## rhombohedral Zr₃TaC₂N₂ in R3̄m
DFT (r2SCAN) results
volume: 12.0 Å³/atom

## Cr3Si-type V₃Ni
DFT (r2SCAN) results
volume: 12.5 Å³/atom

## wurtzite-stannite copper zinc germanium sulfide in Pmn2₁
DFT (r2SCAN) results
volume: 18.5 Å³/atom

## monoclinic tantalum ditelluride in C2/m
vdW-DF3-opt2 results
volume: 26.2 Å³/atom
experiment: volume 26.32 Å³/atom (diffraction)

## PbMg30FeO32 in P4/mmm
r2SCAN+U results
volume: 9.7 Å³/atom

## trigonal Pr₃AsSe₂ in P3̄m1
DFT (r2SCAN) results
volume: 27.7 Å³/atom

## hexagonal molybdenum dinitride in P6̄m2
DFT (r2SCAN) results
volume: 9.4 Å³/atom

## rhombohedral CuSiAsS in R3m
r2SCAN+rVV10 results
volume: 18.8 Å³/atom

## trigonal Sc₃PtZn₂ in P3̄m1
DFT (r2SCAN) results
volume: 18.1 Å³/atom

## trigonal Sr₃MnTi₂O₉ in P3̄m1
r2SCAN+U results
volume: 11.6 Å³/atom

## tetragonal YHfPt₆ in P4/mmm
DFT (r2SCAN) results
volume: 16.6 Å³/atom

## tetragonal LaFeRhSi₂ in P4/nmm
DFT (r2SCAN) results
volume: 17.4 Å³/atom

## CsTbO2 in P63/mmc
r2SCAN+rVV10 results
volume: 18.4 Å³/atom

## tetragonal La₄TaN₅ in I4
DFT (r2SCAN) results
volume: 16.8 Å³/atom

## monoclinic Mo₃N₂ in C2/m
DFT (r2SCAN) results
volume: 11.2 Å³/atom

## hexagonal Ni₃InSn₂ in P6/mmm
DFT (r2SCAN) results
volume: 17.0 Å³/atom

## trigonal GaSiO₃ in P3̄1m
r2SCAN+rVV10 results
volume: 11.3 Å³/atom

## MgV5O10 in P1
r2SCAN+U results
volume: 10.9 Å³/atom

## trigonal Ag₃O in P3̄1m
DFT (r2SCAN) results
volume: 15.3 Å³/atom
experiment: volume 15.16 Å³/atom (diffraction)

## hexagonal Ru₂B₃ in P6₃/mmc
DFT (r2SCAN) results
volume: 9.3 Å³/atom
experiment: volume 9.36 Å³/atom (diffraction)

## monoclinic BiClF₂ in P2₁/m
r2SCAN+rVV10 results
volume: 17.0 Å³/atom

## monoclinic erbium oxyhydroxide
r2SCAN+rVV10 results
volume: 10.5 Å³/atom

## monoclinic Ag₂CdSiTe₂Se₂ in C2
r2SCAN+rVV10 results
volume: 27.9 Å³/atom

## Ca2NH in Fd-3m
DFT (r2SCAN) results
volume: 15.9 Å³/atom
experiment: volume 16.28 Å³/atom (293 K, diffraction)